According to DFT-PBEsol, Al3NiPt in P3m1 has an E_f of -0.80 eV per atom.

At the MACE-MPA-0 (machine-learned potential) level, NiPtZr2 in P21/m shows an E_f of -0.77 eV per atom.

According to DFT-PBEsol, As2CK2 in I4/mmm has an E_f of 0.19 eV per atom.

At the WC level, L10 CoNi in P4/mmm (started as P4/mmm) (remark: doubtful: it includes the strain energy of another functional's geometry) shows an E_f of 0.00 eV per atom.

At the OFR2 level, Al5Ni4Ru in P4/mmm (remark: doubtful: it includes the strain energy of another functional's geometry) shows an E_f of -0.67 eV per atom.

At the BLYP+D3 level, Cd3Zn3SSe5 in Cm (remark: doubtful: it includes the strain energy of another functional's geometry) shows an E_f of -0.76 eV per atom.

At the DFT-PBEsol level, Al2Cd3Se6 in R3 shows an E_f of -0.66 eV per atom.

At the rVV10 level, Se2SnTe2Ti in P2/m shows an E_f of -0.50 eV per atom.

At the MS-PBEl level, AsF6Rh in R-3 shows an E_f of -1.64 eV per atom.

According to DFT-PBEsol, Au9MnNi2 in P4/mmm has an E_f of 0.04 eV per atom.

At the DFT-PBEsol level, AuS2Sc in R-3m shows an E_f of -0.97 eV per atom.

According to r²SCAN+SOC, AsC2MgTa4 in P-6m2 has an E_f of -0.52 eV per atom.

According to hybrid DFT (HSE06), Al4SnSiS2 in I-4 has an E_f of -0.37 eV per atom.

At the DFT (r2SCAN) level, AuZr3 in P4/mmm shows an E_f of -0.34 eV per atom.

At the optB88-vdW level, ScPtNiCu in Pmmm (remark: doubtful: it includes the strain energy of another functional's geometry) shows an E_f of -0.69 eV per atom.

At the DFT-PBEsol level, In3LaSe6Y2 in C2/c shows an E_f of -1.29 eV per atom.

At the PET-OMat-S (machine-learned potential) level, copper germanium selenide in Cc shows an E_f of -0.24 eV per atom. As measured, it has a formation enthalpy of -173.9 kJ/mol (powder, 298 K, EMF with a solid Cu+ electrolyte).

According to DFT (r2SCAN), cubic Laves phase Be2Ta (remark: doubtful: it includes the strain energy of another functional's geometry) has an E_f of -0.22 eV per atom.

According to PET-OMAD-S (machine-learned potential), Al6As3In2P5 in P3m1 has an E_f of -0.41 eV per atom.

According to DFT (LDA), a sheet of BiOI (remark: doubtful: it includes the strain energy of another functional's geometry) has an E_f of -1.27 eV per atom.

At the PET-OMAD-S (machine-learned potential) level, NbTa2V4W2 in C2/m shows an E_f of 0.00 eV per atom.

At the hybrid DFT (HSE06) level, Ca2Ir4Si3Ta in P-4m2 shows an E_f of -0.91 eV per atom.

According to hybrid DFT (HSE06), AsTeU in P4/nmm (remark: doubtful: it includes the strain energy of another functional's geometry) has an E_f of -1.16 eV per atom.

According to r²SCAN+SOC, IrMo6Rh in Pm-3 has an E_f of -0.05 eV per atom.

At the DFT (r2SCAN) level, GaSiV4 in P4/mmm shows an E_f of -0.36 eV per atom.

At the hybrid DFT (HSE06) level, HfZr2PdNi3P4 in Pm (remark: doubtful: it includes the strain energy of another functional's geometry) shows an E_f of -1.12 eV per atom.

According to HSE06+D3(BJ), Bi4InSe7 in P-3m1 (remark: doubtful: it includes the strain energy of another functional's geometry) has an E_f of -0.40 eV per atom.

At the MACE-MPA-0 (machine-learned potential) level, tin nitride in Pnma shows an E_f of 0.28 eV per atom.

At the SevenNet-l3i5 (machine-learned potential) level, Hf2PdO in Cmcm shows an E_f of -1.27 eV per atom.

At the hybrid DFT (HSE06) level, Ag2Ba in Cmmm (remark: doubtful: it includes the strain energy of another functional's geometry) shows an E_f of -0.26 eV per atom.

At the DFT (r2SCAN) level, C4Hf5O in R-3m shows an E_f of -1.46 eV per atom.

At the DFT (r2SCAN) level, FHHgO in Pmn21 shows an E_f of -1.09 eV per atom.